DFT results

At the GGA-PBEsol level, orthorhombic YVO₃ (Pnma starting geometry) shows a calculated bandgap of 0.0 eV. As measured, it has a band gap of 1.5 eV (orthorhombic perovskite, G-type spin and C-type orbital order, single crystal, 10 K, reflectivity with Kramers-Kronig analysis). At the HSE06@PBE level, Li₂CdZnF₆ (space group No. 146) (uniaxial [112̄0] strain of +2.4%) shows a calculated bandgap of 6.2 eV. According to HSE03, Sc₃AlN₄ (space group No. 47) ((100)-plane biaxial strain: +1.5%, cell clamped out of plane) has a calculated bandgap of 1.2 eV. According to HSE03, SnO (space group No. 31) (biaxial ε∥ = -1%, (010) plane) has a calculated bandgap of 1.9 eV. In experiments on unstrained SnO (P4/nmm), the band gap is 0.7 eV (indirect, optical absorption). According to GW (G0W0 from PBEsol), cubic BaZrO3 (space group Pm-3m) (+1.5% biaxial strain in the (001) plane, other dimensions held) has a calculated bandgap of 4.7 eV. In experiments on unstrained BaZrO3 (perovskite, Pm-3m), the band gap is 5.0 eV (powder, optical spectroscopy). According to LDA (VWN), AuInCl₄ (space group No. 12) (pressurized to 1 GPa) has a calculated bandgap of 0.7 eV. At the GFN1-xTB (tight binding) level, GeSi₇ (space group No. 160) (same cell size and shape as PbSi₇) shows a calculated bandgap of 0.5 eV. At the HSE03 level, TiSi2O6 (space group C222) (at 4 GPa) shows a calculated bandgap of 5.7 eV. At the GGA-PBE level, T′-Pr₂CuO₄ (biaxial ε∥ = -0.5%, (001) plane) shows a calculated bandgap of 0.0 eV. According to HSE, SbSI (space group No. 62) (uniaxial [001] strain of +2.25%) (remark: doubtful: the step to a band edge, which was taken from another method's bands, may not hold here) has a calculated bandgap of 2.2 eV. When unstrained SbSI (paraelectric, Pnma) is measured, the optical gap is 1.95 eV (300 K, optical absorption edge). According to HSE06@PBE, BeCd₃O₄ (space group No. 156) has a calculated bandgap of 1.4 eV. At the PW91 level, a two-dimensional (2D) nanosheet of ScFeCl₆ shows a calculated bandgap of 0.8 eV.